Formula & Space group & Case & Functional & Remark & Result & measured \\
\hline
monoclinic NiRuGe$_{2}$ & P2$_{1}$/m & +2.4% (001) biaxial strain & DFT (PBEsol) & - & V/N 14.2 Å³/atom & - \\
L12 Ni3Pt & Pm-3m & - & WC & - & magnetic moment per atom 0.59 μ_B/atom & saturation moment per atom 0.415 μB (Cu3Au type, 0 K, ordered state) \\
orthorhombic ordered Sc$_{0.5}$Al$_{0.25}$Ga$_{0.25}$N & Pmmm & - & PET-OMat-S (machine-learned potential) & - & softest optical mode frequency at q = 0 (negative if unstable) 41.18 cm-1 & - \\
monoclinic NbWN2Cl2 & Cm, no. 8 & - & PBE+D3(BJ) & - & calculated electronic band gap 0.00 eV & - \\
trigonal HfSSe & P3m1 & +0.5% (0001) biaxial strain & PBE+D3(BJ) & - & a-axis lattice constant 3.674 Å; lattice parameter c 5.913 Å; crystallographic density D$_{x}$ 6.954 g/cm3; average nearest-neighbor distance ⟨d$_{NN}$⟩ 2.583 Å; shortest Hf nearest-neighbour distance 2.538 Å; longest Hf–X distance (X = first-shell neighbor) 2.672 Å & - \\
tetragonal PdNi & P4/mmm & P4/mmm configuration, 22% heteroatomic pairs & MEAM (force field) & - & V/N 12.9 Å³/atom & - \\
trigonal NiSiN$_{2}$ & P3m1 & - & DFT (PBE) & - & Fermi-level density of states 0.606 states/eV per atom; average v$_{F}$ 2.506 10⁵ m/s & - \\
tetragonal MnBaSb$_{2}$ & I4/mmm & - & DFT (PBEsol) & - & formation energy -0.51 eV per atom & - \\
rhombohedral Sc$_{3}$GaCdZnO$_{8}$ & R3m & in the ZnCdGaAl$_{3}$O$_{8}$ lattice & PBE0+D3(BJ)-ATM & - & calculated electronic band gap 6.08 eV & - \\
Zr4InAlN2 & P-6m2 & -2% biaxial strain in the (0001) plane & DFT (PBEsol) & - & V/N 16.2 Å³/atom & - \\
cubic GaAuRb$_{2}$F$_{6}$ & Fm-3m & - & PET-MAD-S 1.6 (machine-learned potential) & - & formation energy -2.50 eV per atom & - \\
trigonal Cu$_{2}$Co$_{3}$ & P3m1 & (0001) in-plane biaxial strain of +2%, no out-of-plane cell relaxation & DFT (PBEsol) & - & mean density of states in a window of roughly ±0.2 eV centred on E$_{F}$ 0.869 states/eV per atom; degree of spin polarisation around E$_{F}$ -60.90 %; maximum local spin moment 1.663 μ_B & - \\
trigonal CdSiN$_{2}$ & P3m1 & at 3 gigapascals & DFT (PBE) & - & a-axis lattice constant 3.128 Å; lattice parameter c 5.774 Å; crystallographic density D$_{x}$ 5.719 g/cm3; average nearest-neighbor distance ⟨d$_{NN}$⟩ 1.837 Å; average Cd-site bond length (4 nearest neighbors) 2.197 Å & - \\
Mg2PBr & R3m & on the lattice of Mg2AsBr & SevenNet-0+D3(BJ) (machine-learned potential) & - & modulus of rigidity (Hill average) 10.57 GPa; VRH-averaged elastic modulus E 27.22 GPa; C11 52.11 GPa; C12 23.38 GPa; C13 6.27 GPa; C33 30.19 GPa & - \\
cubic WN$_{2}$ & Fd-3m & uniaxial [001] strain of +4.5% & DFT (PBE) & doubtful & directional harmonic mean hole mass ⟨1/m$_{h}$*⟩⁻¹ 0.214 mₑ & - \\
monoclinic Ta$_{2}$ScLaO$_{8}$ & Cm & uniaxial [001] strain of +0.75% & DFT (PBEsol) & - & V/N 13.3 Å³/atom & - \\
α-B & - & [1-100]–[0001] shear strain: +1.2% & WC & doubtful & CBM effective mass 0.73 mₑ & unstrained B (β-rhombohedral, R-3m): electron mass 4.5 m_e \\
tetragonal Au$_{8}$O$_{3}$S & P-42m & - & DFT (PBEsol) & - & directional harmonic mean hole mass ⟨1/m$_{h}$*⟩⁻¹ 0.249 mₑ & - \\
tetragonal AlGa$_{2}$N$_{3}$ & I-4m2 & [100]–[001] shear strain: +4.5% & DFT (PBE) & - & calculated electronic band gap 2.33 eV & AlGa2N3 (alloy, P63mc): band gap 4.09 eV (film, photoluminescence peak) \\
14H-SiC & P3m1 & +1.5% (10-10) biaxial strain & DFT (PBE) & - & V/N 10.8 Å³/atom & unstrained SiC (P3m1): volume 10.35 Å³/atom (diffraction) \\
orthorhombic MnRb$_{2}$Te$_{2}$ & Ibam & - & DFT (PBE) & - & maximum local spin moment 4.683 μ_B & - \\
hexagonal Al$_{2}$NbCs$_{3}$C$_{3}$ & P-62m & - & DFT (PBE) & doubtful & modulus of rigidity (Hill average) 19.12 GPa; VRH-averaged elastic modulus E 50.99 GPa; C11 127.3 GPa; C12 89.69 GPa; C13 4.60 GPa; C33 68.12 GPa & - \\
hexagonal TaN & P6$_{3}$/mmc & -3% (0001) biaxial strain & r2SCAN meta-GGA & - & softest optical mode frequency at q = 0 (negative if unstable) 151.6 cm-1 & - \\
cubic ScPb2TaO6 & Fm-3m & - & DFT (PBE) & - & calculated electronic band gap 2.63 eV & - \\
tetragonal NbRuSr$_{2}$O$_{6}$ & P4/mmm & uniaxial [110] strain of -1% & DFT (PBE) & doubtful & degree of spin polarisation around E$_{F}$ -43.69 % & - \\
rhombohedral B$_{2}$NP & R3m & (0001) in-plane biaxial strain of +3%, no out-of-plane cell relaxation & DFT (PBE) & without LO-TO splitting & top zone-centre optical mode 938 cm-1 & - \\
rhombohedral ordered Hf$_{0.5}$Ti$_{0.5}$O & R-3m & - & DFT (PBE) & doubtful: it includes the strain energy of another functional's geometry & formation energy -2.18 eV per atom & - \\
HfTi3Si4 & Pm & +2.4% uniaxial strain along [001], other dimensions held & MACE-MPA-0 (machine-learned potential) & - & ΔE vs. the undeformed cell 5.676 meV per atom; applied uniaxial stress (σ > 0 for tension) 4.862 GPa & - \\
ScB5N6 & P-6m2 & - & DFT-LDA & doubtful: it includes the strain energy of another functional's geometry & formation energy -0.58 eV per atom & - \\
rhombohedral Co$_{4}$FeCrGe$_{2}$ & R-3m & - & DFT (PBEsol) & - & magnetic moment per atom 1.24 μ_B/atom & - \\
trigonal ordered Na$_{0.75}$Li$_{0.25}$S & P-3m1 & - & DFT (PBEsol) & without LO-TO splitting & top zone-centre optical mode 430 cm-1 & - \\
tetragonal Ga$_{10}$Co$_{3}$Sc$_{2}$ & P4/mbm & - & DFT (PBE) & - & a-axis lattice constant 8.627 Å; lattice parameter c 6.212 Å & - \\